DFT results

## wurtzite GeC [P63mc]
DFT (PBEsol) results
volume: 11.9 Å³/atom

## KNa3Ag8S6 (potassium sodium silver sulfide) [Cm]
PET-OMAD-S (machine-learned potential) results
volume: 20.2 Å³/atom

## CaSnTa2O7 [Imma]
SevenNet-0 (machine-learned potential) results
volume: 13.7 Å³/atom

## WGe2 (tungsten germanide) [I4/mmm]
SevenNet-0 (machine-learned potential) results
volume: 15.5 Å³/atom

## cubic TiS2 [Fd-3m]
PET-OMat-S+D3(BJ) (machine-learned potential) results
volume: 18.4 Å³/atom
measured: TiS2 (C2/m): volume = 39.12 Å³/atom (diffraction)

## AlScIn4As5N [P3m1]
PET-MAD-S 1.6 (machine-learned potential) results
volume: 25.1 Å³/atom

## ZrGeO4 [I41/a]
rev-vdW-DF2 results
volume: 10.7 Å³/atom
measured: volume = 10.41 Å³/atom (diffraction)

## Sn3GeSe8 [P-3m1]
PET-MAD-S 1.6+D3(BJ) (machine-learned potential) results
volume: 25.3 Å³/atom

## In2Ga3AlSb6 (indium gallium aluminum antimonide) [Pm]
DFT-LDA results
volume: 29.9 Å³/atom

## Al2Ga3InAs2Sb4 [C2]
MACE-MPA-0 (machine-learned potential) results
volume: 23.2 Å³/atom

## Hf4C3N [Pm-3m]
SCAN results
volume: 12.0 Å³/atom

## CsAuO (cesium gold oxide) [I4/mmm]
DFT (PBEsol) results
volume: 26.1 Å³/atom
measured: volume = 26.54 Å³/atom (diffraction)

## CdHg3Te4 [P-43m]
DFT (PBEsol) results
remark: doubtful
volume: 34.4 Å³/atom

## InGaSe2 (indium gallium selenide) [R3m]
PBE+D3(BJ) results
volume: 26.6 Å³/atom

## PbMgSSe [R3m]
DFT (PBE) results
volume: 23.8 Å³/atom

## ZnHgCd2S2Se2 [Aem2]
PET-OMAD-S (machine-learned potential) results
volume: 25.0 Å³/atom

## Sn4ZnMgCd2O12 [R3]
DFT (PBE) results
volume: 12.7 Å³/atom

## Sn2GeSi3N8 [Pm]
DFT (PBEsol) results
volume: 12.6 Å³/atom

## YB12 (yttrium boride) [Fm-3m]
PET-OMAD-S (machine-learned potential) results
volume: 8.0 Å³/atom
measured: volume = 8.11 Å³/atom (diffraction)

## HfNb3N4 (hafnium niobium nitride) [Imm2]
DFT (PBE) results
volume: 11.0 Å³/atom

## ZnHg3Se2TeS [Pm]
DFT (PBEsol) results
volume: 27.7 Å³/atom

## BaAl2Te4 (barium aluminum telluride) [I422]
PET-MAD-S 1.6+D3(BJ) (machine-learned potential) results
volume: 34.8 Å³/atom
measured: BaAl2Te4 (P4/nbm): volume = 34.77 Å³/atom (diffraction)

## CsKTl2F6 [F-43m]
PET-OMAD-S (machine-learned potential) results
volume: 21.3 Å³/atom

## Ga8P7N [Fm-3m]
DFT (PBE) results
volume: 16.3 Å³/atom